Calculated properties

Ta2AsP [P-6m2] | DFT (PBEsol) | C33 414.1 GPa | C44 205.0 GPa | direction-averaged Drude plasma frequency 1.973 eV | intraband plasma energy for polarisation parallel to the basal plane 1.692 eV | c-axis Drude plasma frequency 2.440 eV | directionally averaged resistivity–mean free path product 56.04 10⁻¹⁶ Ω m²
CMoTi [I4₁md] | DFT (PBEsol) | C33 290.2 GPa | C44 98.65 GPa | direction-averaged Drude plasma frequency 3.024 eV | intraband plasma energy for polarisation parallel to the basal plane 3.286 eV | c-axis Drude plasma frequency 2.416 eV | directionally averaged resistivity–mean free path product 13.62 10⁻¹⁶ Ω m²
CGe₂Si [P-4m2], -1% strain applied along the [001] axis | DFT (PBEsol) | C33 204.2 GPa | C44 95.75 GPa | total energy per atom referenced to zero strain 0.825 meV atom⁻¹ | uniaxial stress (tension positive) -1.636 GPa | Hill-averaged Poisson ratio 0.229 | longitudinal sound speed in the polycrystalline material 6.703 km s⁻¹
C₂HfNZr₂ [P3m1] | DFT (r2SCAN) | C33 483.5 GPa | C44 188.3 GPa | direction-averaged Drude plasma frequency 5.209 eV | intraband plasma energy for polarisation parallel to the basal plane 5.715 eV | c-axis Drude plasma frequency 4.008 eV | directionally averaged resistivity–mean free path product 16.40 10⁻¹⁶ Ω m²
As₂Be₂Ca [P-3m1] | DFT (PBEsol) | C33 147.1 GPa | C44 35.71 GPa | Hill-averaged Poisson ratio 0.234 | longitudinal sound speed in the polycrystalline material 5.913 km s⁻¹ | polycrystalline shear wave velocity 3.483 km s⁻¹ | θD^el 444.3 K
PbCdSe2 [R-3m] | DFT (PBEsol) | C33 86.50 GPa | C44 30.17 GPa | Hill-averaged Poisson ratio 0.325 | longitudinal sound speed in the polycrystalline material 3.486 km s⁻¹ | polycrystalline shear wave velocity 1.774 km s⁻¹ | θD^el 201.7 K
AlB2-type titanium diboride | DFT (PBEsol) | C33 476.3 GPa | C44 275.6 GPa | Hill-averaged Poisson ratio 0.119 | longitudinal sound speed in the polycrystalline material 11.69 km s⁻¹ | polycrystalline shear wave velocity 7.686 km s⁻¹ | θD^el 1234 K [experimental value: C33 = 458.1 GPa (single crystal, 300 K), C44 = 250 GPa (hexagonal, single crystal, 298 K), Poisson's ratio = 0.1063, longitudinal speed of sound = 11.3 km/s (ceramic, ultrasonic velocity), transverse speed of sound = 7.31 km/s (typical polycrystalline ceramic, density 4.48 g/cm3), Debye temperature = 820 K (calorimetric, low-temperature heat capacity)]
Hf3TiB8 [P6/mmm] | DFT (LDA) | C33 489.2 GPa | C44 282.6 GPa | highest Γ-point phonon frequency of the simulation cell 881.6 cm⁻¹ | energy relative to the composition-weighted average of TiB₂ and HfB₂ in their P6/mmm forms 19.09 meV atom⁻¹ | Hill-averaged Poisson ratio 0.136 | longitudinal sound speed in the polycrystalline material 7.923 km s⁻¹